First-principles data

| Compound | Symmetry | Case | expt. | Functional | Remark | Result |
|---|---|---|---|---|---|---|
| Mg2SnO4 | Pbam | (010) surface, 14.7 Å film | - | PBE | - | electron affinity 3.9 eV |
| tungsten(IV) sulfide (WS2) | - | sheet, biaxially strained in-plane by -2% | - | RPBE | - | electron affinity 3.6 eV |
| PtSeTe | P3m1 | (11-20) face, t_film = 9.8 Å | - | PET-OMAD-S (machine-learned potential) | - | surface energy 1.0 J/m² |
| Au2Ti | I4/mmm | (110) face, t_film = 7.2 Å | - | LDA | - | work function 5.0 eV |
| ordered MoSe0.5Te1.5 | P3m1 | S atom occupying a Se lattice site, on 1 of 4 sublattice sites | - | PET-MAD-S 1.6 (machine-learned potential) | doubtful: it includes the strain energy of another functional's geometry | substitution energy -0.2 eV |
| N3NbTi2 | I4/mmm | - | - | LDA | - | energy of formation -1.9 eV per atom |
| Al2Ga3N6Sc | P31m | (10-10) face, t_film = 9.7 Å | - | PBEsol | - | surface energy 2.1 J/m² |
| Al2Br8InTl | P-1 | - | - | LDA | doubtful: it includes the strain energy of another functional's geometry | energy of formation -1.2 eV per atom |
| ordered Cd0.25Zn0.75S0.25Se0.75 | R3m | neutral vacant Cd site, cell size N_atoms = 32 | - | PBEsol+D3(BJ) | doubtful: the moment doesn't fit the electron count, so bands are partly filled on this k-mesh | net spin moment of the cell 0.650 μB; largest spin moment on one atom 0.052 μB |
| ordered W0.5Mo0.5S0.5Te1.5 | P3m1 | neutral vacant Te site (site 1 of 3), (0001) biaxial strain ε = +2.4% (indexed on the ordered crystal's axes), 24 atoms per cell, elemental reference states | - | rev-vdW-DF2 | - | defect formation energy 2.7 eV |
| Sr3CaPb2Ti2O12 | P-4 | - | - | MACE-MPA-0 (machine-learned potential) | - | energy of formation -2.5 eV per atom |
| iron monotelluride (FeTe) | Cmme | with -2.4% equibiaxial strain applied parallel to (001) | unstrained FeTe (P4/nmm): ordered moment = 2.3 μB (for Fe, approximate) | LDA | - | density of states within about 0.4 eV of the Fermi level 0.878 states/eV per atom; largest spin moment on one atom 1.617 μB |
| beta-trisilicon tetranitride | - | - | formation enthalpy = -828 kJ/mol, or -1.226 eV/atom (powder, 298.15 K, fluorine combustion calorimetry) | LDA | doubtful: it includes the strain energy of another functional's geometry | energy of formation -1.6 eV per atom |
| zinc-blende aluminium nitride | - | (110) face, t_film = 6.2 Å | AlN (P63mc): ionisation energy = 9.5 eV (air-exposed epitaxial film, unchanged after sputter and anneal, synchrotron ARUPS) | HSE06@PBE | - | ionization potential 6.7 eV |
| Hf2S6Zr | C2/m | - | - | PBE0@PBE | - | calculated smallest direct gap 2.597 eV |
| Cu2GeO4 | Fddd | Sb atom occupying a Cu lattice site, on 1 of 8 sublattice sites | - | PET-OMat-S (machine-learned potential) | - | substitution energy -0.2 eV |